monoclinic Si3Ge4 in C2/m, no. 12 | sX-LDA | calculated min. direct gap: 1.168 eV
C6H6N2OS2 in P21, at 2 GPa | r²SCAN+D3(BJ)-ATM | cell volume per atom: 10.2 Å3/atom; vs measured: C6H6N2OS2 (P21) at ambient pressure: volume = 11.79 Å³/atom (203 K, diffraction)
cubic Cu7Sn in Fm-3m, no. 225 | SevenNet-0 (machine-learned potential) | incompressibility: 114 GPa
Be6CdHgS8 in F-43m | HSE06 | calculated Eg: 3.63 eV
tetragonal Pd5Ag2Bi in I4/mmm, no. 139 | r2SCAN | unit-cell edge length a: 4.141 Å | c-axis lattice parameter: 15.53 Å | calculated density: 11.94 g/cm^3 | average distance from each atom to its closest neighbor: 2.824 Å
hexagonal VCuO2 in P6_3/mmc, no. 194, on the lattice of ScCuO2 | PBEsol | density of states within about 0.2 eV of the Fermi energy: 1.111 states/eV per atom | spin polarization near EF: 100 %
triclinic C15H10O2 in P-1, no. 2 | rVV10 | lowest optical-branch frequency at the BZ center (negative for an imaginary mode): 36.11 cm^-1
tetragonal NbRh in P4/mmm, no. 123 | HSE06 (remark: doubtful: it includes the strain energy of another functional's geometry) | ΔEf: -0.56 eV per atom
tetragonal CdAs2 in I4_122, no. 98, +2% biaxial strain in the (110) plane | mBEEF | E_onset (α = 10 μm⁻¹): 1.749 eV | optical reflectance for 589 nm light: 42.71 % | optical constant n at 589 nm: 4.510 | extinction coefficient k at 589 nm: 1.063 | optical constant n at 193 nm: 1.272 | extinction coefficient k at 193 nm: 2.182
monoclinic Mg4Zn3CdSe8 in C2, no. 5, +4.5% uniaxial strain along [001] | PBEsol | electron effective mass m*: 0.14 m0
hexagonal V3N in P-6m2, no. 187, on the lattice of Mn3N | HSE06 | calculated Eg: 0.00 eV; vs measured: unstrained V3N (phase not stated): band gap = 0 eV (metallic, no gap)
Sn5STe4 in Imm2 | MACE-MPA-0 (machine-learned potential) | ΔEf: -0.31 eV per atom
V5S4Se6 in P3m1, -2.4% uniaxial strain along [1-100] | rMS-RPBEl | calculated Eg: 0.00 eV
AgCrP2S6 in P2/c, -2.4% uniaxial strain along [001] | r²SCAN+rVV10 (remark: not the ground state) | mh* (harmonic average over directions): 1.781 m0 | largest local spin magnetic moment μ_spin: 3.004 μ_B | strain energy: 3.946 meV/atom | axial stress under uniaxial loading (tensile positive): -2.619 GPa
cubic Cd3ZnSe4 in P-43m, no. 215, on the lattice of Cd3ZnS4 | GW (G0W0@HSE06) | calculated min. direct gap: 2.373 eV
monoclinic ScSb3S3Te3 in Pm, no. 6 | rev-vdW-DF2 (remark: doubtful: the gap is so narrow that the bands may be inverted) | mh* (harmonic average over directions): 0.141 m0
monoclinic VHf2SeS5 in Cm, no. 8 | PBEsol | density of states within about 0.2 eV of the Fermi energy: 0.458 states/eV per atom | spin polarization near EF: 94.26 % | largest local spin magnetic moment μ_spin: 1.413 μ_B
triclinic C10H22MnN4O16P4 in P-1, no. 2, at 7.5 GPa | r²SCAN+rVV10 | lowest optical-branch frequency at the BZ center (negative for an imaginary mode): 56.55 cm^-1
Sr2CN2H2 in P-3m1 | rSCAN | mh* (harmonic average over directions): 1.355 m0
rhombohedral CsLaSTe in R3m, no. 160, -1.2% biaxial strain in the (0001) plane | HSE06 | calculated min. direct gap: 2.734 eV | strain energy: 2.359 meV/atom | average in-plane normal stress (+ tensile, − compressive): -0.792 GPa
orthorhombic Ru3Ga2B2 in Cmmm, no. 65, on the lattice of Ru3Al2B2 | r2SCAN | incompressibility: 266 GPa
Hg2ZnSSe2 in Cmc21 | GW (G0W0@r²SCAN) | calculated min. direct gap: 0.535 eV
tetragonal Y2Hg2In in P4/mbm, no. 127, -1.5% biaxial strain in the (100) plane | PET-MAD-S 1.6 (machine-learned potential) | cell volume per atom: 25.4 Å3/atom
tetragonal Ni2AuIn in P4/mmm, no. 123, -0.75% biaxial strain in the (100) plane | r2SCAN | density of states within about 0.2 eV of the Fermi energy: 0.303 states/eV per atom | mean Fermi velocity ⟨vF⟩: 4.172 10⁵ m/s | strain energy: 1.273 meV/atom | average in-plane normal stress (+ tensile, − compressive): -1.761 GPa